Computed values

1. silicon ditelluride in C222, #21: r²SCAN+rVV10 net magnetic moment μ 0.00 μB/atom
2. CoHf2SbTe2 in R3m, #160: r²SCAN+rVV10 net magnetic moment μ 0.00 μB/atom
3. ZrTa2Os2Ir in Cmmm, #65: r2SCAN meta-GGA formation enthalpy -0.43 eV atom⁻¹
4. molybdenum(VI) oxide in P31m, #157: r²SCAN+rVV10 volume 15.2 Å3/atom [measured: MoO3 (Pnma): volume 12.69 Å³/atom (diffraction)]
5. potarite (PdHg) in P4/mmm, #123: r2SCAN meta-GGA net magnetic moment μ 0.00 μB/atom
6. Rb2NaMnF6 in I4/mmm, #139: r2SCAN meta-GGA mass per unit volume 4.01 g/cm^3, decomposition energy (negative if stable) -32 meV atom⁻¹, cohesive energy 4.15 eV atom⁻¹
7. Ti2Ga in P6_3/mmc, #194: DFT (PBE) net magnetic moment μ 0.00 μB/atom
8. RbZnSb in C2/m, #12: r²SCAN+rVV10 formation enthalpy -0.42 eV atom⁻¹